Li, slab cut parallel to the (11-20) plane, approx. thickness 8 Å, Ag instead of the outermost Li
functional: PBEsol
theoretical Eg: 0.00 eV

monoclinic Sb₄SeTe₅ (No. 8)
functional: HSE06@PBE
theoretical Eg: 0.53 eV

orthorhombic tin silicide (SnSi₂) (No. 44), (010) slab, slab thickness 18.4 Å, H-passivated
functional: BLYP
theoretical Eg: 0.60 eV

Pt
functional: r2SCAN
theoretical Eg: 0.00 eV
experiment: band gap 0 eV (a metal, no gap)

monoclinic WMoS₃Se (No. 8), two-dimensional structure, 2 layers thick
functional: PBEsol
theoretical Eg: 1.05 eV

orthorhombic Cs₂SnBr₃I₃ (No. 42)
functional: PBE
theoretical Eg: 0.58 eV
experiment: Cs2SnBr3I3 (cubic, Fm-3m): band gap 1.43 eV

zinc-blende AlAs (F-43m)
functional: LAK
theoretical Eg: 2.19 eV
experiment: band gap 2.16 eV (approximate)

triclinic Mg₂H₄MoWO₁₀ (No. 1)
functional: PBE0@PBE
theoretical Eg: 6.73 eV

orthorhombic Ga₂Al₄SbPAs₄ (No. 21)
functional: LDA
theoretical Eg: 0.85 eV

cubic gold germanide (AuGe₂) (No. 225)
functional: PBE
theoretical Eg: 0.00 eV

tetragonal gallium telluride (Ga₂Te₅) (No. 87), (100) slab, 7.9 Å thin film
functional: LDA
theoretical Eg: 1.23 eV
experiment: Ga2Te5 (I4/m): smallest direct gap 1.36 eV (film, optical absorption corrected for scattering)

hcp Tc
functional: PBEsol
theoretical Eg: 0.00 eV
experiment: band gap 0 eV (a metal, no gap)

3R-WS₂
functional: vdW-DF-cx
theoretical Eg: 0.99 eV
experiment: optical gap 2.07 eV (3R)

monoclinic Ga₄TeSe₃ (No. 10), two-dimensional structure, 2 layers thick
functional: r2SCAN
theoretical Eg: 1.56 eV

tetragonal TiNbRh₅Cu₂Al₅ (No. 99)
functional: PBEsol
theoretical Eg: 0.00 eV

(11-20)-oriented trigonal InGaNAs surface (No. 156), 3.8 Å thin film
functional: LDA
theoretical Eg: 1.73 eV

(0001)-oriented alpha-quartz BeF₂ surface, 12.2 Å thin film
functional: PBE0@PBE
theoretical Eg: 10.19 eV

Sb4Se3Te3 (Cm), sheet, 2 layers
functional: rev-vdW-DF2
theoretical Eg: 0.30 eV
experiment: bulk Sb2Se1.5Te1.5 (alloy): optical gap 0.09 eV (optical properties)

triclinic Sc₂YInAl₂N₆ (No. 1)
functional: HSE06
theoretical Eg: 3.54 eV

(100)-oriented orthorhombic Ru-Ni compound RuNi₃ surface (No. 59), 6.2 Å thin film
functional: optB88-vdW
theoretical Eg: 0.00 eV

rhombohedral cadmium chloride (CdCl₂) (No. 166), two-dimensional structure, thickness 1 layer
functional: HSE06@PBE
theoretical Eg: 5.24 eV
experiment: bulk CdCl2 (R-3m): band gap 6.4 eV (single crystal, near-normal-incidence reflectance)

monoclinic GeSiN₂O (No. 4)
functional: GW (G₀W₀@PBE)
theoretical Eg: 5.72 eV

monoclinic magnesium zinc oxide (MgZnO₂) (No. 8), (010) slab, 6.6 Å thin film
functional: HSE06@PBE
theoretical Eg: 3.81 eV
experiment: Mg0.5Zn0.5O (alloy): band gap 4.5 eV (film)

rhombohedral gallium aluminum oxide (Ga₃AlO₆) (No. 146)
functional: PBEsol
theoretical Eg: 3.30 eV
experiment: Al0.5Ga1.5O3 (alloy, monoclinic beta, C2/m): band gap 5.15 eV (film, XPS energy loss onset)

(100)-oriented orthorhombic Ni-Fe compound NiFe surface (No. 59), 6.3 Å thin film
functional: PBEsol
theoretical Eg: 0.00 eV

half-Heusler DyNiSb
functional: r2SCAN
theoretical Eg: 0.00 eV
experiment: band gap 0.13 eV (quoted experiment)

orthorhombic barium cadmium arsenide (Ba₂CdAs₂) (No. 36), (100) slab, 9.1 Å thin film
functional: HSE06@PBE
theoretical Eg: 1.07 eV

(100)-oriented tetragonal Pd-Pt compound PdPt surface (No. 129), 8.2 Å thin film
functional: PBE
theoretical Eg: 0.00 eV

rock-salt SnTe (Fm-3m), (001) surface, 9.6 Å film
functional: SCAN
theoretical Eg: 0.30 eV
experiment: bulk SnTe (Fm-3m): band gap 0.2 eV

monoclinic indium oxide (In₂O₃) (No. 12), (100) slab, 17.4 Å thin film
functional: PBEsol
theoretical Eg: 0.74 eV
experiment: bulk In2O3 (bixbyite, Ia-3): band gap 2.93 eV

monoclinic Ge₄S₂SeTe (No. 6)
functional: LDA
remark: doubtful: the gap is so narrow that the bands may be crossed or inverted
theoretical Eg: 0.04 eV

hexagonal sodium barium phosphide (NaBaP) (No. 189), (10-10) slab, 6.8 Å thin film
functional: B3LYP
theoretical Eg: 1.34 eV